Calculated properties

When Ru is calculated with PBE, the volume is 13.7 Å³ per atom. In experiments on it, the volume is 13.55 Å³/atom (diffraction).
We ran r²SCAN on a (0001)-oriented TaGeSi surface (#153) (11.1 Å slab) and found that its WF is 4.27 eV.